Task: estimate the a learned potential, harmonic, on a structure that the potential relaxed and DFT didn't result for hexagonal BaPtSb (P6_3/mmc, No. 194) (element: Sb).
Answer: lowest optical phonon at Γ (negative if imaginary) by a learned potential 48 cm⁻¹, highest phonon at Γ without the LO shift by a learned potential 186 cm⁻¹, lowest phonon among the waves that double the cell (negative if imaginary) by a learned potential 30 cm⁻¹, most imaginary phonon (negative, or 0 if there is none) by a learned potential 0 cm⁻¹, top of the phonon spectrum by a learned potential 189 cm⁻¹ and mean phonon frequency by a learned potential 96 cm⁻¹

Task: estimate the a learned potential, harmonic, on a structure that the potential relaxed and DFT didn't result for hexagonal KTaTe2 (P-6m2, No. 187) (element: Te).
Answer: lowest optical phonon at Γ (negative if imaginary) by a learned potential 94 cm⁻¹, highest phonon at Γ without the LO shift by a learned potential 222 cm⁻¹, lowest phonon among the waves that double the cell (negative if imaginary) by a learned potential 27 cm⁻¹, most imaginary phonon (negative, or 0 if there is none) by a learned potential 0 cm⁻¹, top of the phonon spectrum by a learned potential 222 cm⁻¹ and mean phonon frequency by a learned potential 132 cm⁻¹

Task: estimate the a learned potential, harmonic, on a structure that the potential relaxed and DFT didn't result for tetragonal LaRe6Ge2 (P4/mmm, No. 123) (element: Ge).
Answer: lowest optical phonon at Γ (negative if imaginary) by a learned potential 92 cm⁻¹, highest phonon at Γ without the LO shift by a learned potential 269 cm⁻¹, lowest phonon among the waves that double the cell (negative if imaginary) by a learned potential 39 cm⁻¹, most imaginary phonon (negative, or 0 if there is none) by a learned potential 0 cm⁻¹, top of the phonon spectrum by a learned potential 280 cm⁻¹ and mean phonon frequency by a learned potential 151 cm⁻¹

Q: What does a learned potential, harmonic, on a structure that the potential relaxed and DFT didn't give for rhombohedral NaBiS2 (sodium bismuth sulfide) (R-3m, No. 166)?
A: The lowest optical phonon at Γ (negative if imaginary) by a learned potential is 58 cm⁻¹, the highest phonon at Γ without the LO shift by a learned potential is 257 cm⁻¹, the lowest phonon among the waves that double the cell (negative if imaginary) by a learned potential is 29 cm⁻¹, the most imaginary phonon (negative, or 0 if there is none) by a learned potential is 0 cm⁻¹, the top of the phonon spectrum by a learned potential is 281 cm⁻¹ and the mean phonon frequency by a learned potential is 148 cm⁻¹.

Q: What does a learned potential, harmonic, on a structure that the potential relaxed and DFT didn't give for gamma-palladium(II) chloride (P2_1/c, No. 14)?
A: The lowest optical phonon at Γ (negative if imaginary) by a learned potential is 48 cm⁻¹, the highest phonon at Γ without the LO shift by a learned potential is 357 cm⁻¹, the lowest phonon among the waves that double the cell (negative if imaginary) by a learned potential is 35 cm⁻¹, the most imaginary phonon (negative, or 0 if there is none) by a learned potential is 0 cm⁻¹, the top of the phonon spectrum by a learned potential is 378 cm⁻¹ and the mean phonon frequency by a learned potential is 205 cm⁻¹.

Task: estimate the PET-MAD, harmonic (on a structure that the potential relaxed and DFT didn't) result for monoclinic SrGa2Sn4 (Cm, No. 8) (element: Sr).
Answer: lowest optical phonon at Γ (negative if imaginary) by a learned potential 40 cm⁻¹, highest phonon at Γ without the LO shift by a learned potential 207 cm⁻¹, lowest phonon among the waves that double the cell (negative if imaginary) by a learned potential 25 cm⁻¹, most imaginary phonon (negative, or 0 if there is none) by a learned potential 0 cm⁻¹, top of the phonon spectrum by a learned potential 208 cm⁻¹ and mean phonon frequency by a learned potential 119 cm⁻¹

Task: estimate the a learned potential, harmonic, on a structure that the potential relaxed and DFT didn't result for hexagonal HfZrGa (P6_3/mmc, No. 194).
Answer: lowest optical phonon at Γ (negative if imaginary) by a learned potential 96 cm⁻¹, highest phonon at Γ without the LO shift by a learned potential 221 cm⁻¹, lowest phonon among the waves that double the cell (negative if imaginary) by a learned potential 64 cm⁻¹, most imaginary phonon (negative, or 0 if there is none) by a learned potential 0 cm⁻¹, top of the phonon spectrum by a learned potential 228 cm⁻¹ and mean phonon frequency by a learned potential 139 cm⁻¹

Q: What does PET-MAD, harmonic, on a structure that the potential relaxed and DFT didn't give for tetragonal Li2NbRu (I4/mmm, No. 139) (element: Li)?
A: The lowest optical phonon at Γ (negative if imaginary) by a learned potential is 133 cm⁻¹, the highest phonon at Γ without the LO shift by a learned potential is 470 cm⁻¹, the lowest phonon among the waves that double the cell (negative if imaginary) by a learned potential is -78 cm⁻¹, the most imaginary phonon (negative, or 0 if there is none) by a learned potential is -78 cm⁻¹ and the top of the phonon spectrum by a learned potential is 479 cm⁻¹.

Task: estimate the a learned potential, harmonic, on a structure that the potential relaxed and DFT didn't result for hexagonal YNiPdAl3 (P-6m2, No. 187) (element: Y).
Answer: lowest optical phonon at Γ (negative if imaginary) by a learned potential 131 cm⁻¹, highest phonon at Γ without the LO shift by a learned potential 472 cm⁻¹, lowest phonon among the waves that double the cell (negative if imaginary) by a learned potential 86 cm⁻¹, most imaginary phonon (negative, or 0 if there is none) by a learned potential 0 cm⁻¹, top of the phonon spectrum by a learned potential 480 cm⁻¹ and mean phonon frequency by a learned potential 204 cm⁻¹

Task: estimate the a learned potential, harmonic, on a structure that the potential relaxed and DFT didn't result for Sr2Pt2Al (Immm).
Answer: lowest optical phonon at Γ (negative if imaginary) by a learned potential 91 cm⁻¹, highest phonon at Γ without the LO shift by a learned potential 321 cm⁻¹, lowest phonon among the waves that double the cell (negative if imaginary) by a learned potential 47 cm⁻¹, most imaginary phonon (negative, or 0 if there is none) by a learned potential 0 cm⁻¹, top of the phonon spectrum by a learned potential 339 cm⁻¹ and mean phonon frequency by a learned potential 132 cm⁻¹

Task: estimate the a learned potential, harmonic, on a structure that the potential relaxed and DFT didn't result for monoclinic RbNaSiO3 (Pc, No. 7).
Answer: lowest optical phonon at Γ (negative if imaginary) by a learned potential 40 cm⁻¹, highest phonon at Γ without the LO shift by a learned potential 1109 cm⁻¹, lowest phonon among the waves that double the cell (negative if imaginary) by a learned potential 28 cm⁻¹, most imaginary phonon (negative, or 0 if there is none) by a learned potential 0 cm⁻¹, top of the phonon spectrum by a learned potential 1114 cm⁻¹ and mean phonon frequency by a learned potential 381 cm⁻¹

Q: What does a learned potential, harmonic, on a structure that the potential relaxed and DFT didn't give for monoclinic NaPb2SbTe4 (C2/m, No. 12)?
A: The lowest optical phonon at Γ (negative if imaginary) by a learned potential is 21 cm⁻¹, the highest phonon at Γ without the LO shift by a learned potential is 157 cm⁻¹, the lowest phonon among the waves that double the cell (negative if imaginary) by a learned potential is 26 cm⁻¹, the most imaginary phonon (negative, or 0 if there is none) by a learned potential is 0 cm⁻¹, the top of the phonon spectrum by a learned potential is 168 cm⁻¹ and the mean phonon frequency by a learned potential is 85 cm⁻¹.

Task: estimate the a learned potential, harmonic, on a structure that the potential relaxed and DFT didn't result for monoclinic CaAl2O4 (monocalcium aluminate) (C2, No. 5).
Answer: lowest optical phonon at Γ (negative if imaginary) by a learned potential 66 cm⁻¹, highest phonon at Γ without the LO shift by a learned potential 928 cm⁻¹, lowest phonon among the waves that double the cell (negative if imaginary) by a learned potential -20 cm⁻¹, most imaginary phonon (negative, or 0 if there is none) by a learned potential -20 cm⁻¹ and top of the phonon spectrum by a learned potential 958 cm⁻¹

Task: estimate the a learned potential, harmonic, on a structure that the potential relaxed and DFT didn't result for tetragonal Ba4SrO5 (I4/mmm, No. 139).
Answer: lowest optical phonon at Γ (negative if imaginary) by a learned potential 52 cm⁻¹, highest phonon at Γ without the LO shift by a learned potential 432 cm⁻¹, lowest phonon among the waves that double the cell (negative if imaginary) by a learned potential 29 cm⁻¹, most imaginary phonon (negative, or 0 if there is none) by a learned potential 0 cm⁻¹, top of the phonon spectrum by a learned potential 486 cm⁻¹ and mean phonon frequency by a learned potential 179 cm⁻¹

Q: What does a learned potential, harmonic, on a structure that the potential relaxed and DFT didn't give for GdMnOsH6 (F-43m) (element: H)?
A: The lowest optical phonon at Γ (negative if imaginary) by a learned potential is 127 cm⁻¹, the highest phonon at Γ without the LO shift by a learned potential is 1908 cm⁻¹, the lowest phonon among the waves that double the cell (negative if imaginary) by a learned potential is 61 cm⁻¹, the most imaginary phonon (negative, or 0 if there is none) by a learned potential is 0 cm⁻¹, the top of the phonon spectrum by a learned potential is 1908 cm⁻¹ and the mean phonon frequency by a learned potential is 773 cm⁻¹.

Q: What does a learned potential, harmonic, on a structure that the potential relaxed and DFT didn't give for Cs3RbCu3Cd5Sb15 (R3) (element: Cs)?
A: The lowest optical phonon at Γ (negative if imaginary) by a learned potential is 30 cm⁻¹, the highest phonon at Γ without the LO shift by a learned potential is 202 cm⁻¹, the lowest phonon among the waves that double the cell (negative if imaginary) by a learned potential is 23 cm⁻¹, the most imaginary phonon (negative, or 0 if there is none) by a learned potential is 0 cm⁻¹, the top of the phonon spectrum by a learned potential is 202 cm⁻¹ and the mean phonon frequency by a learned potential is 106 cm⁻¹.

Task: estimate the PET-MAD, harmonic (on a structure that the potential relaxed and DFT didn't) result for orthorhombic CsCuSe (Cmcm, No. 63) (element: Cs).
Answer: lowest optical phonon at Γ (negative if imaginary) by a learned potential 22 cm⁻¹, highest phonon at Γ without the LO shift by a learned potential 303 cm⁻¹, lowest phonon among the waves that double the cell (negative if imaginary) by a learned potential 17 cm⁻¹, most imaginary phonon (negative, or 0 if there is none) by a learned potential 0 cm⁻¹, top of the phonon spectrum by a learned potential 305 cm⁻¹ and mean phonon frequency by a learned potential 106 cm⁻¹

Task: estimate the PET-MAD, harmonic (on a structure that the potential relaxed and DFT didn't) result for tetragonal BaCd2Pb2 (I4/mmm, No. 139) (element: Ba).
Answer: lowest optical phonon at Γ (negative if imaginary) by a learned potential -21 cm⁻¹, highest phonon at Γ without the LO shift by a learned potential 117 cm⁻¹, lowest phonon among the waves that double the cell (negative if imaginary) by a learned potential -15 cm⁻¹, most imaginary phonon (negative, or 0 if there is none) by a learned potential -21 cm⁻¹ and top of the phonon spectrum by a learned potential 117 cm⁻¹

Task: estimate the a learned potential, harmonic, on a structure that the potential relaxed and DFT didn't result for orthorhombic K4CuO2I (Ama2, No. 40).
Answer: lowest optical phonon at Γ (negative if imaginary) by a learned potential 26 cm⁻¹, highest phonon at Γ without the LO shift by a learned potential 637 cm⁻¹, lowest phonon among the waves that double the cell (negative if imaginary) by a learned potential -4 cm⁻¹ and top of the phonon spectrum by a learned potential 664 cm⁻¹

Q: What does a learned potential, harmonic, on a structure that the potential relaxed and DFT didn't give for orthorhombic YNi2Pt3 (Imma, No. 74) (element: Y)?
A: The lowest optical phonon at Γ (negative if imaginary) by a learned potential is 18 cm⁻¹, the highest phonon at Γ without the LO shift by a learned potential is 307 cm⁻¹, the lowest phonon among the waves that double the cell (negative if imaginary) by a learned potential is 9 cm⁻¹, the most imaginary phonon (negative, or 0 if there is none) by a learned potential is 0 cm⁻¹, the top of the phonon spectrum by a learned potential is 318 cm⁻¹ and the mean phonon frequency by a learned potential is 149 cm⁻¹.

Q: What does a learned potential, harmonic, on a structure that the potential relaxed and DFT didn't give for cubic Ta3Ir3Sb4 (I-43d, No. 220) (element: Sb)?
A: The lowest optical phonon at Γ (negative if imaginary) by a learned potential is 58 cm⁻¹, the highest phonon at Γ without the LO shift by a learned potential is 256 cm⁻¹, the lowest phonon among the waves that double the cell (negative if imaginary) by a learned potential is 41 cm⁻¹, the most imaginary phonon (negative, or 0 if there is none) by a learned potential is 0 cm⁻¹, the top of the phonon spectrum by a learned potential is 256 cm⁻¹ and the mean phonon frequency by a learned potential is 134 cm⁻¹.

Q: What does PET-OMAD, harmonic (on a structure that the potential relaxed and DFT didn't) give for AgScTe2 (R3m) (element: Ag)?
A: The lowest optical phonon at Γ (negative if imaginary) by a learned potential is 58 cm⁻¹, the highest phonon at Γ without the LO shift by a learned potential is 243 cm⁻¹, the lowest phonon among the waves that double the cell (negative if imaginary) by a learned potential is 16 cm⁻¹, the most imaginary phonon (negative, or 0 if there is none) by a learned potential is 0 cm⁻¹, the top of the phonon spectrum by a learned potential is 254 cm⁻¹ and the mean phonon frequency by a learned potential is 116 cm⁻¹.

Experiment gives CsF (Fm-3m) a highest zone-centre phonon of 127 cm⁻¹ (film, far-infrared transmission).
Q: What does a learned potential, harmonic, on a structure that the potential relaxed and DFT didn't give for hexagonal CsF (cesium fluoride) (P6_3/mmc, No. 194)?
A: The lowest optical phonon at Γ (negative if imaginary) by a learned potential is 34 cm⁻¹, the highest phonon at Γ without the LO shift by a learned potential is 243 cm⁻¹, the lowest phonon among the waves that double the cell (negative if imaginary) by a learned potential is 27 cm⁻¹, the most imaginary phonon (negative, or 0 if there is none) by a learned potential is 0 cm⁻¹, the top of the phonon spectrum by a learned potential is 262 cm⁻¹ and the mean phonon frequency by a learned potential is 110 cm⁻¹.

Q: What does a learned potential, harmonic, on a structure that the potential relaxed and DFT didn't give for rhombohedral Na8Ge7O18 (R-3, No. 148)?
A: The lowest optical phonon at Γ (negative if imaginary) by a learned potential is 52 cm⁻¹, the highest phonon at Γ without the LO shift by a learned potential is 947 cm⁻¹, the lowest phonon among the waves that double the cell (negative if imaginary) by a learned potential is -117 cm⁻¹, the most imaginary phonon (negative, or 0 if there is none) by a learned potential is -117 cm⁻¹ and the top of the phonon spectrum by a learned potential is 989 cm⁻¹.

Q: What does PET-OMAD, harmonic, on a structure that the potential relaxed and DFT didn't give for rhombohedral Ba3GeO (R-3c, No. 167) (element: Ba)?
A: The lowest optical phonon at Γ (negative if imaginary) by a learned potential is 9 cm⁻¹, the highest phonon at Γ without the LO shift by a learned potential is 280 cm⁻¹, the lowest phonon among the waves that double the cell (negative if imaginary) by a learned potential is 24 cm⁻¹, the most imaginary phonon (negative, or 0 if there is none) by a learned potential is 0 cm⁻¹, the top of the phonon spectrum by a learned potential is 297 cm⁻¹ and the mean phonon frequency by a learned potential is 110 cm⁻¹.

Q: What does PET-MAD, harmonic (on a structure that the potential relaxed and DFT didn't) give for orthorhombic SeO2 (selenium dioxide) (P2_12_12_1, No. 19)?
A: The lowest optical phonon at Γ (negative if imaginary) by a learned potential is 43 cm⁻¹, the highest phonon at Γ without the LO shift by a learned potential is 966 cm⁻¹, the lowest phonon among the waves that double the cell (negative if imaginary) by a learned potential is 31 cm⁻¹ and the top of the phonon spectrum by a learned potential is 987 cm⁻¹.

Q: What does PET-MAD, harmonic (on a structure that the potential relaxed and DFT didn't) give for tetragonal CuAuBr4 (P4_2/m, No. 84)?
A: The lowest optical phonon at Γ (negative if imaginary) by a learned potential is 24 cm⁻¹, the highest phonon at Γ without the LO shift by a learned potential is 226 cm⁻¹, the lowest phonon among the waves that double the cell (negative if imaginary) by a learned potential is 9 cm⁻¹, the most imaginary phonon (negative, or 0 if there is none) by a learned potential is 0 cm⁻¹, the top of the phonon spectrum by a learned potential is 226 cm⁻¹ and the mean phonon frequency by a learned potential is 114 cm⁻¹.

Q: What does a learned potential, harmonic, on a structure that the potential relaxed and DFT didn't give for cubic PdCuH (P2_13, No. 198) (element: H)?
A: The lowest optical phonon at Γ (negative if imaginary) by a learned potential is 71 cm⁻¹, the highest phonon at Γ without the LO shift by a learned potential is 834 cm⁻¹, the lowest phonon among the waves that double the cell (negative if imaginary) by a learned potential is 37 cm⁻¹, the most imaginary phonon (negative, or 0 if there is none) by a learned potential is 0 cm⁻¹, the top of the phonon spectrum by a learned potential is 878 cm⁻¹ and the mean phonon frequency by a learned potential is 313 cm⁻¹.

Q: What does a learned potential, harmonic, on a structure that the potential relaxed and DFT didn't give for rhombohedral InSbSe2 (R3m, No. 160)?
A: The lowest optical phonon at Γ (negative if imaginary) by a learned potential is 51 cm⁻¹, the highest phonon at Γ without the LO shift by a learned potential is 177 cm⁻¹, the lowest phonon among the waves that double the cell (negative if imaginary) by a learned potential is 24 cm⁻¹, the most imaginary phonon (negative, or 0 if there is none) by a learned potential is 0 cm⁻¹, the top of the phonon spectrum by a learned potential is 196 cm⁻¹ and the mean phonon frequency by a learned potential is 90 cm⁻¹.

Task: estimate the a learned potential, harmonic, on a structure that the potential relaxed and DFT didn't result for cubic GdMgOsH6 (F-43m, No. 216) (element: H).
Answer: lowest optical phonon at Γ (negative if imaginary) by a learned potential 129 cm⁻¹, highest phonon at Γ without the LO shift by a learned potential 1859 cm⁻¹, lowest phonon among the waves that double the cell (negative if imaginary) by a learned potential 65 cm⁻¹, most imaginary phonon (negative, or 0 if there is none) by a learned potential 0 cm⁻¹, top of the phonon spectrum by a learned potential 1859 cm⁻¹ and mean phonon frequency by a learned potential 744 cm⁻¹

Task: estimate the a learned potential, harmonic, on a structure that the potential relaxed and DFT didn't result for triclinic Sc16O21 (P-1, No. 2).
Answer: lowest optical phonon at Γ (negative if imaginary) by a learned potential 96 cm⁻¹, highest phonon at Γ without the LO shift by a learned potential 686 cm⁻¹, lowest phonon among the waves that double the cell (negative if imaginary) by a learned potential 50 cm⁻¹, most imaginary phonon (negative, or 0 if there is none) by a learned potential 0 cm⁻¹, top of the phonon spectrum by a learned potential 697 cm⁻¹ and mean phonon frequency by a learned potential 374 cm⁻¹

When HCl (Cmc21) is measured, the highest zone-centre phonon is 2748 cm⁻¹ (77 K, vibrational spectroscopy).
Task: estimate the a learned potential, harmonic, on a structure that the potential relaxed and DFT didn't result for HCl (P63/m).
Answer: lowest optical phonon at Γ (negative if imaginary) by a learned potential 38 cm⁻¹, highest phonon at Γ without the LO shift by a learned potential 2904 cm⁻¹, lowest phonon among the waves that double the cell (negative if imaginary) by a learned potential -57 cm⁻¹, most imaginary phonon (negative, or 0 if there is none) by a learned potential -122 cm⁻¹ and top of the phonon spectrum by a learned potential 2917 cm⁻¹